Within DFT (PBE), IrPdGe2 [P21] is found to have a volume of 15.6 Å³/atom.

NiAl2 [I4/mmm] (+1% biaxial strain in the (001) plane) was studied in RPBE, where its volume equals 13.8 Å³/atom.

Sn2Mo2N5F5 [Pm] (+2.25% [001]/[010] shear strain) was studied in RPBE (remark: doubtful: the cells may differ in a second way, such as a distortion that only some of them made, so their differences needn't come from the stated change), where its calculated smallest direct gap equals 0.931 eV.

Within LDA (VWN), CrSiTe3 [R-3] is found to have a magnetic moment of 0.60 μB/atom. In experiments on it, the saturation moment per atom is 0.56 μB (single crystal, 2 K, vibrating sample magnetometry).

Within DFT (PBEsol), SnSi4C5 [P3m1] (+4.5% uniaxial strain along [11-20], other dimensions held) (remark: without LO-TO splitting) is found to have a highest zone-center phonon of 886 cm-1.

Within DFT (PBE), ScCu2InO4 [P-3m1] (-1% equibiaxial strain in (0001)) (remark: doubtful) is found to have a hole mass (harmonic mean over directions) of 1.390 m_e.

Nb3W3C2N4 [Cm] (+2.25% equibiaxial strain in (001)) was studied in r2SCAN+rVV10, where its calculated band gap equals 0.00 eV.

RuRhAl2 [Fm-3m] was studied in DFT (PBE), where its density of states within about 0.2 eV of the Fermi level equals 0.292 states/eV per atom, its mean Fermi velocity equals 7.959 10⁵ m/s and its energy relative to the P2/m structure equals -3.52 meV/atom.

Within DFT (PBE), CaSi2 [P4_332] is found to have a calculated band gap of 0.00 eV. Measurements on CaSi2 (6-layer polytype, R-3m) find a band gap of 0 eV (metallic, no gap).

Within DFT-LDA, CsPbBr3 [I4/mcm] is found to have a calculated band gap of 1.55 eV.

ordered In1.5Al0.5O3 [R3] (+1.6% equibiaxial strain in (0001)) was studied in DFT (PBEsol), where its lattice constant a equals 5.422 Å, its lattice constant c equals 13.87 Å, its density equals 6.596 g/cm³, its mean distance to the nearest neighbour equals 2.012 Å, its shortest distance from In to its first shell of neighbours equals 2.125 Å and its longest distance from In to its first shell of neighbours equals 2.288 Å.

Within DFT (PBE), Co2Pd2SiGe [Pm] is found to have a density of 9.068 g/cm³, a mean distance to the nearest neighbour of 2.354 Å, a lattice constant a of 5.672 Å, a lattice constant b of 3.786 Å, a lattice constant c of 7.357 Å and a β of the conventional cell of 90.16 °.

Hg4SSeTe2 [P3m1] (in the Cd4SSeTe2 lattice) was studied in DFT (PBE), where its calculated band gap equals 0.00 eV.

SnGeSi2O8 [Pm] (-1% biaxial strain in the (001) plane) was studied in rigid-ion Morse (force field), where its volume equals 9.4 Å³/atom.

Mo3FeN4 [P2/m] (+3% strain along the [010] axis, no transverse cell relaxation) was studied in RPBE, where its calculated band gap equals 0.00 eV.

Au2PdIn [Pmmm] was studied in DFT (PBE), where its calculated band gap equals 0.00 eV.

B1 MnO was studied in r2SCAN meta-GGA (remark: not the ground state), where its calculated band gap equals 0.00 eV. Measurements on it find a band gap of 3.6 eV (298 K).

HfSiC2 [P3m1] was studied in PBE0@PBE, where its calculated smallest direct gap equals 2.650 eV.

WTeO6 [P2_1] was studied in PET-OMat-S (machine-learned potential) (remark: without LO-TO splitting), where its highest zone-center phonon equals 972 cm-1.

Within PBE+D2, stishovite (SiO2) (remark: doubtful: it includes the strain energy of another functional's geometry) is found to have an energy relative to the C2/c structure of 75.48 meV/atom.

Within HSEsol, a 2D form of NaSbSeTe is found to have an electron affinity of 4.36 eV.

FeNi5O6 [C2/m] (under biaxial strain of +2% in the (001) plane, other dimensions fixed) was studied in DFT (PBE) (remark: not the ground state), where its largest spin moment on one atom equals 3.620 μB and its mean in-plane stress, positive in tension equals 7.175 GPa.

MoPtS4 [C2/m] was studied in r2SCAN+rVV10, where its calculated band gap equals 0.00 eV.

ordered PbS0.875Se0.125 [P2/m] (+0.75% equibiaxial strain in (001)) was studied in r2SCAN meta-GGA, where its volume equals 27.2 Å³/atom.